Formula & Space group & experiment & Functional & Result \\
\hline
NiMnBO$_{3}$F & Pna2$_{1}$ & - & r2SCAN+U & magnetic moment per atom 0.00 Bohr magnetons per atom \\
ZrNbSi (zirconium niobium silicide) & P4/nmm & - & PBEsol, at 300 K with vibrations & V(300 K) from PBEsol including phonons 17.84 Å³/atom \\
Cs$_{2}$HgSn intermetallic & Cmcm & - & PBE & theoretical density 5.01 g/cm3; energy above the lowest-energy combination of other phases 12 meV atom⁻¹; atomization energy per atom 1.47 eV atom⁻¹ \\
Cs$_{2}$CoVF$_{6}$ (cesium cobalt vanadium fluoride) & Pmma & - & r2SCAN+U & E$_{f}$ -2.83 eV atom⁻¹ \\
CsAlCl4 & P4/n & - & r2SCAN+rVV10 & theoretical density 2.87 g/cm3; energy above the lowest-energy combination of other phases -47 meV atom⁻¹; atomization energy per atom 3.77 eV atom⁻¹ \\
CuAc$_{2}$O$_{4}$ (copper actinium oxide) & I4/mmm & - & r²SCAN & theoretical density 8.75 g/cm3; energy above the lowest-energy combination of other phases 17 meV atom⁻¹; atomization energy per atom 5.98 eV atom⁻¹ \\
Sm$_{3}$Pd$_{3}$Bi$_{4}$ intermetallic & I-43d & - & r²SCAN & cell volume per atom 25.3 Å³/atom \\
EuRu$_{2}$As$_{2}$ (europium ruthenium arsenide) & I4/mmm & saturation moment per atom 1.352 μB (polycrystal, 2 K, SQUID magnetometry in 10 kOe) & r²SCAN & magnetic moment per atom 1.38 Bohr magnetons per atom \\
GeReTe & R-3m & - & a learned potential, which relaxed it where DFT didn't & equilibrium volume predicted by a machine-learned interatomic potential 20.85 Å³/atom; MLFF formation energy at the MLFF-optimized geometry 0.166 eV atom⁻¹; energy relative to competing phases after MLIP-only relaxation 241 meV atom⁻¹ \\
LaAgAu intermetallic & C2/m & - & r²SCAN & modulus of elasticity in shear 13 GPa; elastic modulus 36 GPa \\
Cr$_{2}$TaWO$_{8}$ (chromium tantalum tungsten oxide) & P2 & - & PBEsol & cell volume per atom 10.5 Å³/atom \\
TlV2O5 & P4/n & - & r²SCAN & magnetic moment per atom 0.00 Bohr magnetons per atom \\